the CrFe2 (10-10) surface in P-3m1, No. 164 (13.7-Å-thick slab) was studied in r2SCAN (remark: doubtful), where its magnetic moment equals 1.35 μB/atom. Mg substituting for In in In2GaP3 in Imm2 (1 in 10) was studied in r2SCAN+D3(BJ)-ATM, where its calculated largest eigenvalue gap in the neighborhood of the Fermi level equals 1.382 eV and its calculated HOMO-LUMO gap equals 0.000 eV. Within PBEsol, Mo2Si6W in Immm, No. 71 is found to have a volume of 13.3 A^3/atom. Within PBEsol, β-trisilicon tetranitride is found to have a calculated direct band gap of 4.316 eV. As measured, Si3N4 (cubic spinel, Fd-3m) has a band gap of 4.8 eV (powder, soft X-ray absorption and emission spectroscopy).